Al3 As3 Ga2 P2 in Cm, #8 by PBE → lattice constant a 13.23 Å, lattice constant b 3.993 Å, lattice constant c 9.774 Å
zincblende SiGe in F-43m, #216, substitutional gallium on the silicon site (Ga_Si), 1 in 16 by r2SCAN → lattice constant a 5.551 Å, mean distance from the doped site to its 4 nearest neighbours 2.426 Å, change in volume per atom 0.386 %
Ge4 S2 Se1 Te1 in Pm, #6, substitutional iodine on the tellurium site (I_Te), 1 in 4 by r²SCAN+rVV10 → lattice constant a 4.598 Å, lattice constant b 3.766 Å, lattice constant c 10.86 Å, mean distance from the doped site to its 3 nearest neighbours 2.996 Å, change in volume per atom -0.735 %
monoclinic BiVO4 in C2/c, #15 by r2SCAN → lattice constant a 7.254 Å, lattice constant b 11.62 Å, lattice constant c 5.130 Å [experiment: a = 5.19, b = 11.7, c = 5.09 Å (monoclinic clinobisvanite, X-ray diffraction, on the paper's own axes)]
Pb2 Se1 Te1 in R-3m, #166, substitutional iodine on the selenium site (I_Se), 1 in 7 by PBE → lattice constant a 4.562 Å, lattice constant c 22.31 Å, mean distance from the doped site to its 6 nearest neighbours 3.420 Å, change in volume per atom 2.099 %
Mo2 W1 in Fmmm, #69 by PBEsol → lattice constant a 3.137 Å, lattice constant b 4.445 Å, lattice constant c 13.30 Å, density 13.46 g/cm³, mean distance to the nearest neighbour 2.711 Å, shortest distance between two atoms 2.708 Å
Ga1 In1 O3 in R-3, #148 by PBE → lattice constant a 5.305 Å, lattice constant c 14.31 Å, density 6.642 g/cm³, mean distance to the nearest neighbour 2.013 Å, shortest distance between two atoms 1.982 Å
C6 Ta5 Zr1 in P-3m1, #164 by r2SCAN → lattice constant a 3.185 Å, lattice constant c 15.60 Å
Pb6 Se1 Te5 in P-3m1, #164 by r2SCAN → lattice constant a 4.579 Å, lattice constant c 22.44 Å, density 7.986 g/cm³, mean distance to the nearest neighbour 3.227 Å, shortest distance between two atoms 3.130 Å
B11 TiAu by PBE → lattice constant a 3.347 Å, lattice constant c 6.114 Å [experiment: a = 3.33 Å (TiCu type (B11), room-temperature phase)]
NbSTe in P-6m2 by PBE+D3(BJ) → lattice constant a 3.395 Å, lattice constant c 12.91 Å
Ni1 O1 in R-3m, #166, substitutional iron on the nickel site (Fe_Ni), 1 in 14 by PBEsol → lattice constant a 2.924 Å, lattice constant c 7.140 Å, mean distance from the doped site to its 6 nearest neighbours 2.077 Å, change in volume per atom 0.742 %
Cd1 Se2 Zn1 in R3m, #160, substitutional magnesium on the zinc site (Mg_Zn), 1 in 7 by LDA → lattice constant a 4.108 Å, lattice constant c 20.27 Å, mean distance from the doped site to its 4 nearest neighbours 2.566 Å, change in volume per atom 1.129 %
I2 Pb1, ultrathin sheet by LDA → lattice constant a 4.455 Å, mean distance to the nearest neighbour 3.178 Å, height between the outermost atoms 3.732 Å, mean distance from I to its 3 nearest neighbours 3.178 Å
C2 Nb1 Ta1 in P-6m2, #187, substitutional ruthenium on the tantalum site (Ru_Ta) (site 1 of 2), 1 in 9 by PBE → lattice constant a 3.709 Å, lattice constant c 13.23 Å, mean distance from the doped site to its 5 nearest neighbours 2.178 Å, change in volume per atom -0.637 %
Cd2 Se3 Te3 Zn4 in P3m1, #156, substitutional aluminum on the cadmium site (Al_Cd) (site 2 of 2), 16.7% Al by r2SCAN → lattice constant a 4.272 Å, lattice constant c 21.00 Å, mean distance from the doped site to its 4 nearest neighbours 2.434 Å, change in volume per atom -0.149 %
Na3SbO3 in I-43m, P substituting for O, 1 in 12 by PBEsol → lattice constant a 9.655 Å, mean distance from the doped site to its nearest neighbour 2.435 Å, change in volume per atom 4.535 %
Mo3 S4 Te4 W1 in P3m1, #156 by rVV10 → lattice constant a 3.405 Å, lattice constant c 26.57 Å
Ge1 Se2 Sn1 in Pmc21, #26 by rev-vdW-DF2 → lattice constant a 4.033 Å, lattice constant b 4.444 Å, lattice constant c 11.34 Å
Al1 Ga3 Mg2 O8 in Cm, #8 by PBE → lattice constant a 10.22 Å, lattice constant b 5.917 Å, lattice constant c 5.913 Å
Au2 Ti1 in I4/mmm, #139, substitutional zirconium on the titanium site (Zr_Ti), under -0.8% of biaxial strain in the (001) plane, 20% Zr by PBEsol → lattice constant a 3.386 Å, lattice constant c 8.638 Å, mean distance from the doped site to its 10 nearest neighbours 2.838 Å, change in volume per atom 1.452 %
rhombohedral graphite (C) in R-3m, #166 by rVV10 → lattice constant a 2.470 Å, lattice constant c 10.12 Å, density 2.237 g/cm³, mean distance to the nearest neighbour 1.426 Å, mean spacing of the layers 3.374 Å [experiment: a = 2.46, c = 10.03 Å (graphite 3R); C (lonsdaleite (hexagonal diamond), P63/mmc): density = 3.51 g/cm³ (calculated density)]
Ag3 Cu3 Sn2 in Pm, #6, substitutional nickel on the silver site (Ni_Ag) (site 1 of 3), 16.7% Ni by PBEsol → lattice constant a 4.990 Å, lattice constant b 4.462 Å, lattice constant c 5.584 Å, mean distance from the doped site to its 12 nearest neighbours 2.778 Å, change in volume per atom -3.250 %
Al7 Cu1 La2 in P4mm, #99, substitutional silver on the copper site (Ag_Cu), 1 in 4 by r2SCAN → lattice constant a 4.327 Å, lattice constant c 10.97 Å, mean distance from the doped site to its 5 nearest neighbours 2.593 Å, change in volume per atom 0.994 %